DFT results

orthorhombic SnS (No. 71) by PBE -> volume 25.4 Å³/atom; vs observed: SnS (Pnma): volume = 24.31 Å³/atom (diffraction)
hexagonal Zr₃Be₄Te (No. 187) by r2SCAN -> volume 16.3 Å³/atom
tetragonal Ag₂Cu₂O₃ (No. 141) by r2SCAN -> volume 13.2 Å³/atom; vs observed: volume = 13.22 Å³/atom (diffraction)
ZnAsO2Br (P1) by HSE06+D3 -> volume 18.6 Å³/atom
rhombohedral ordered AgBr₀.₅Cl₀.₅ (No. 166) by HSE06 -> volume 23.4 Å³/atom
rhombohedral Na₂TaSbO₆ (No. 148) by HSE06 -> volume 11.6 Å³/atom
orthorhombic Y₃Mn₂Co₁₃ (No. 65) by r2SCAN -> volume 14.3 Å³/atom
pyrite-type RhTe₂ by r2SCAN -> volume 22.9 Å³/atom; vs observed: volume = 22.27 Å³/atom (diffraction)
orthorhombic NaFePO₄ (No. 62) by r2SCAN -> volume 11.0 Å³/atom; vs observed: volume = 11.12 Å³/atom (diffraction)
NaScPBr7 (P-1) by r²SCAN+rVV10 -> volume 30.7 Å³/atom
monoclinic AgSO₄ (No. 15) by r2SCAN -> volume 14.1 Å³/atom
tetragonal Cs₄CrP₃ (No. 87) by r²SCAN+rVV10 -> volume 34.3 Å³/atom
rhombohedral Ca₂(O₂)₃ (No. 167) by r2SCAN -> volume 12.4 Å³/atom
cubic Ti₃In (No. 223) by r2SCAN -> volume 18.1 Å³/atom
AgBiF4 (P-6) by HSE06 -> volume 14.1 Å³/atom
rhombohedral Mn₂PtVO₆ (No. 146) by r²SCAN+rVV10 -> volume 10.7 Å³/atom